Computed values

We ran HSE06 on ScIr3Si7 [R-3c] and found that its theoretical electronic band gap is 0.00 eV.
We ran r2SCAN+U on Ag2NiMnO4 [P2/m] and found that its theoretical electronic band gap is 0.56 eV.
When Sr6AsP3 [P21/c] is calculated with HSE06, the theoretical electronic band gap is 1.60 eV.
When LiLa2Pt4Si3 [P-4m2] is calculated with r²SCAN, the theoretical electronic band gap is 0.00 eV.
When C19H14Cl2O2 [P-1] is calculated with HSE06, the theoretical electronic band gap is 4.45 eV.
We ran r²SCAN on KNaNb2O6 [Pm] and found that its theoretical electronic band gap is 2.43 eV.
When La3NbO4S3 [Pna2_1] is calculated with HSE06, the theoretical electronic band gap is 3.56 eV.
We ran HSE06 on CaMg2Al2N4 [Cm] and found that its theoretical electronic band gap is 3.40 eV.
When Rb2K3AgBr6 [C2/m] is calculated with r2SCAN+rVV10, the theoretical electronic band gap is 3.41 eV.
When Ni5Pt6Ga [Immm] is calculated with r²SCAN, the theoretical electronic band gap is 0.00 eV.
We ran HSE06 on ordered Rb0.4Li0.6Br [C2/m] and found that its theoretical electronic band gap is 5.71 eV.
We ran HSE06 on BaEuInNbO6 [F-43m] and found that its theoretical electronic band gap is 2.83 eV.
We ran GW (G0W0@r2SCAN) on Ca4SbAsO [I4mm] and found that its theoretical electronic band gap is 2.45 eV.
We ran HSE06 on C14H15AlBCl4NO2 [P-1] and found that its theoretical electronic band gap is 4.01 eV.
When Ba3WO5Br2 [Cmcm] is calculated with HSE06, the theoretical electronic band gap is 5.17 eV.
We ran r2SCAN+rVV10 on Y6PdSb2 [P-62m] and found that its theoretical electronic band gap is 0.00 eV.
When KScSe2 [R-3m] is calculated with HSE06, the theoretical electronic band gap is 2.29 eV.
When YPd2Sb [Fm-3m] is calculated with HSE06, the theoretical electronic band gap is 0.00 eV.
We ran HSE06 on V9O21(PO4) [I-4] and found that its theoretical electronic band gap is 1.87 eV.
We ran HSE06 on Ag2InGaTe4 [I-42m] and found that its theoretical electronic band gap is 0.65 eV. In experiments on AgGa0.5In0.5Te2 (alloy, I-42d), the band gap is 1.14 eV (film, optical absorption).
When RhPt7B3 [Cm] is calculated with r²SCAN, the theoretical electronic band gap is 0.00 eV.
When CsTlSc2Br8 [R-3] is calculated with r2SCAN+rVV10, the theoretical electronic band gap is 3.88 eV.
We ran r2SCAN+rVV10 on TlBaVS4 [P2_1/m] and found that its theoretical electronic band gap is 1.75 eV.
We ran HSE06 on ZrH2Te [R3m] and found that its theoretical electronic band gap is 0.66 eV.